First-principles data

Within PET-OMat-S (machine-learned potential), NbTiN2 [P3m1] is found to have a bulk modulus B of 209 GPa.
Within r²SCAN+D3(BJ), Ga4Se3S [P3m1] is found to have a bulk modulus B of 32 GPa.
BiSbO4 [Cmmm] was studied in MACE-MPA-0 (machine-learned potential), where its bulk modulus B equals 145 GPa.
Ba2AlTaO6 [P4/mmm] was studied in DFT-PBEsol, where its bulk modulus B equals 172 GPa.
Zn6As3P [R-3m] was studied in PET-MAD-S 1.6 (machine-learned potential), where its bulk modulus B equals 70 GPa.
Sc2AgGeN4 [P-6m2] was studied in PET-MAD-S 1.6 (machine-learned potential), where its bulk modulus B equals 151 GPa.
wurtzite gallium(III) nitride was studied in DFT-PBE, where its bulk modulus B equals 171 GPa. Experimentally, GaN (P63mc) has a bulk modulus of 194 GPa (hexagonal, Voigt average of measured single-crystal stiffnesses).
Cs2TiBr3I3 [R3m] was studied in SevenNet-l3i5 (machine-learned potential), where its bulk modulus B equals 7 GPa.
ZB gallium(III) arsenide was studied in DFT (LDA), where its bulk modulus B equals 75 GPa. Experiment gives it a bulk modulus of 75.5 GPa (zincblende, 300 K).
Within DFT-PBEsol, CoAs [P63mc] is found to have a bulk modulus B of 127 GPa. In experiments on CoAs (MnP-type orthorhombic, Pnma), the bulk modulus is 123 GPa (high-pressure diffraction).
MoP [P-6m2] was studied in optB88-vdW, where its bulk modulus B equals 209 GPa. As measured, it has a bulk modulus of 213 GPa (WC-type hexagonal, powder, 300 K, high-pressure synchrotron XRD).
Within DFT-PBE, gray As [R-3m] is found to have a bulk modulus B of 38 GPa. As measured, As (R-3m) has a bulk modulus of 41.2 GPa (single crystal, single-crystal X-ray diffraction in helium at room temperature).
YGa3 [Pm-3m] (on the lattice of YAl3) was studied in DFT-r2SCAN, where its bulk modulus B equals 74 GPa.
Within SevenNet-0 (machine-learned potential), InCo2Sb [P-6m2] (remark: doubtful: it relaxed to a cell whose proportions differ from the given one's by over 8%) is found to have a bulk modulus B of 118 GPa.
Within PBE+D3(BJ), TiPtS4 [P2/m] is found to have a bulk modulus B of 45 GPa.
MgCdZnTe3 [P3m1] was studied in DFT-PBE, where its bulk modulus B equals 37 GPa.
Within DFT-r2SCAN, GaAl2P3 [I-4m2] (on the lattice of GaAl2As3) is found to have a bulk modulus B of 53 GPa.
Within MACE-MPA-0 (machine-learned potential), RbOs2Se6 [Fd-3m] is found to have a bulk modulus B of 38 GPa.
Within optB88-vdW, TaAs (tantalum monoarsenide) [P-6m2] is found to have a bulk modulus B of 167 GPa.
Within DFT-PBEsol, InGa2P2As [I-4m2] is found to have a bulk modulus B of 73 GPa.
Within PBE+D3, L12 LaPb3 is found to have a bulk modulus B of 50 GPa.
SrLaFe2O6 [P4/mmm] was studied in MACE-MPA-0 (machine-learned potential), where its bulk modulus B equals 157 GPa.
Within PET-OMat-S (machine-learned potential), Ti3Mn3InBi [Amm2] is found to have a bulk modulus B of 73 GPa.
Within vdW-DF-cx, Se (elemental selenium) [Pm-3m] is found to have a bulk modulus B of 74 GPa. Experimentally, Se (phase not stated) has a bulk modulus of 9.1 GPa (298 K, isothermal).
Within PET-OMat-S (machine-learned potential), TiAuLi2 [P4/mmm] is found to have a bulk modulus B of 53 GPa.
TiTaC2 [P4/mmm] was studied in DFT-PBEsol, where its bulk modulus B equals 309 GPa.
Within PET-OMAD-S (machine-learned potential), Mg2GaVP4 [I-4] is found to have a bulk modulus B of 68 GPa.
HfSc3N4 [Pm-3m] was studied in DFT-PBEsol, where its bulk modulus B equals 239 GPa.
B2 MgSc [Pm-3m] was studied in PET-MAD-S 1.6 (machine-learned potential), where its bulk modulus B equals 52 GPa.
WSe2 (tungsten(IV) selenide) [Pa-3] was studied in rev-vdW-DF2, where its bulk modulus B equals 129 GPa. When WSe2 (P63/mmc) is measured, the bulk modulus is 72 GPa.
Within PET-OMat-S (machine-learned potential), Ge3As4 [P-43m] is found to have a bulk modulus B of 42 GPa.
Within DFT-PBE, LuYTa2O8 [C2] is found to have a bulk modulus B of 150 GPa.